HfCoNiSi2(100) (I-4m2), 3.7 Å thick film / DFT (LDA) (remark: doubtful: it includes the strain energy of another functional's geometry) / surface energy σ: 2.63 J/m2
delafossite AgAlO2 (R-3m), In incorporated on the Al sublattice, site fraction 1/7 / DFT-r2SCAN / lattice parameter a: 2.937 Å / lattice constant c: 18.46 Å / average distance from the dopant site to its 6 nearest neighbors: 2.131 Å / volumetric strain based on volume per atom: 4.459 %
SnGe2Si3N8 (Pm), neutral N vacancy (site 5 of 8), 28-atom cell, from the pure elements / PET-OMat-S+D3(BJ) (machine-learned potential) / defect formation energy: 2.70 eV
Ga4AsP3 (P-43m) / DFT-PBE (remark: doubtful) / static dielectric constant: 13.9
hexagonal GaTe (P6_3/mmc), freestanding sheet, 3-layer-thick film / PBE+D3(BJ) / cleavage energy E_cl: 0.31 J/m2
HfSn3S8 (C2/m), freestanding sheet, 1L / PET-OMat-S+D3(BJ) (machine-learned potential) / formation energy per atom: -0.73 eV per atom
TaWO4 (I41md), (110) surface, 7.4 Å film / DFT-r2SCAN (remark: doubtful: it includes the strain energy of another functional's geometry) / surface energy σ: 1.50 J/m2
AlIn3Ga2Se6, freestanding sheet / DFT-PBE (remark: doubtful) / E_vac − E_CBM: 4.11 eV
In5GaAs6 (Cm) / DFT-PBE / formation energy per atom: -0.25 eV per atom
TiVSi4(010) (Amm2), 5.1 Å thick film / DFT (LDA) / density of states within about 0.2 eV of the Fermi energy: 0.744 states/eV per atom
Zr2CoP (P2_1/m) / DFT-PBE / computed E_gap: 0.00 eV
PtNi3(100) (C2/m), 8.5 Å thick film / SevenNet-0 (machine-learned potential) / surface energy σ: 1.71 J/m2
AlSb / HSE06@PBE / computed E_gap: 1.75 eV; vs observed: band gap = 1.6 eV (300 K)
Au6Cu (R-3m), (11-20) surface, 4.4 Å film / PET-MAD-S 1.6 (machine-learned potential) / surface energy σ: 1.20 J/m2
TiSn2SiO8 (P3m1) / rigid-ion Morse (force field) (remark: doubtful: the cell and its end members may not have kept one structure) / TiSi3O8–TiSn3O8 mixing energy (P3m1 endmembers as reference): 6.250 meV/atom
LaSn2 (Cmmm) / SevenNet-0 (machine-learned potential) / formation energy per atom: -0.71 eV per atom
Ta2O5(001) (C2/m), 6.9 Å thick film / DFT-PBEsol / surface energy σ: 0.68 J/m2
InGaAl2O6(10-10) (P-3m1), 8.2 Å thick film / PBE+D3(BJ) / IP: 6.16 eV
BaSrSbVO6 (F-43m), La incorporated on the Sr sublattice, site fraction 1/4 / DFT-PBE / net spin magnetic moment per cell: 9.002 μB / maximum atom-resolved spin moment: 1.948 μB
fcc Ir (Fm-3m), neutral Ir vacancy, 27-atom cell / DFT-PBEsol (remark: doubtful: the k-mesh, or the interpolation on it, may be too coarse) / density of states within about 0.4 eV of the Fermi energy: 0.990 states/eV per atom
Mg4AlSb(11-20) (R-3m), 9.4 Å thick film / DFT-PBEsol / mean NN distance: 2.772 Å / film thickness (nucleus to nucleus): 7.344 Å / shortest interatomic distance: 2.689 Å
NiAl4 (I4/m) / DFT-PBE / density of states within about 0.2 eV of the Fermi energy: 0.408 states/eV per atom
CdZn3Se4 (P-43m), Ga incorporated on the Cd sublattice, site fraction 1/4 / DFT (LDA) (remark: doubtful: it includes the strain energy of another functional's geometry) / substitutional energy: 0.75 eV
WMoTe4, Br incorporated on the Te sublattice (next to 2 Mo and 1 W) in a sheet, 12.5% Br doping / DFT-PBE (remark: doubtful) / workfunction: 4.05 eV
KCrP2S7 (C2) / DFT-PBE / lattice parameter a: 8.641 Å / lattice constant b: 9.792 Å / lattice constant c: 6.592 Å; vs observed: a = 8.515, b = 9.585, c = 6.305 Å (X-ray diffraction, on the paper's own axes)
Hf5GeN8 (R-3m) / DFT-r2SCAN / directionally averaged hole effective mass (harmonic mean): 0.626 m_e / Ge3N4–Hf3N4 mixing energy (Fd-3m endmembers as reference): 107.8 meV/atom
LiGaS2(100) (Pmn2_1), 5.7 Å thick film / HSE06@PBE / computed smallest valence-to-conduction band gap at the same k-point: 3.360 eV; vs observed: bulk LiGaS2 (Pna21): band gap = 4.15 eV
InAl2BSb4(11-20) (R3m), 10.5 Å thick film / DFT-r2SCAN / IP: 4.68 eV
Y2InGaAl2N6 (P1), neutral N vacancy (site 1 of 6), 36-atom cell / DFT-r2SCAN / net spin magnetic moment per cell: 1 μB / maximum atom-resolved spin moment: 0.065 μB
LuSi2NbO8 (I-4m2), Fe incorporated on the Si sublattice (site 1 of 2), site fraction 1/6 / DFT-r2SCAN (remark: doubtful: it includes the strain energy of another functional's geometry) / substitutional energy: 6.42 eV
trigonal LiNbO3, W incorporated on the Nb sublattice, site fraction 1/8 / DFT-PBE / computed largest spacing between adjacent energy levels near the Fermi level: 2.767 eV / computed energy separation between the highest filled and lowest empty states: 0.000 eV; vs observed: undoped LiNbO3 (R3c): optical gap = 3.78 eV
GaAl5As6 (Pm) / DFT-PBE (remark: doubtful: it includes the strain energy of another functional's geometry) / formation energy per atom: -0.48 eV per atom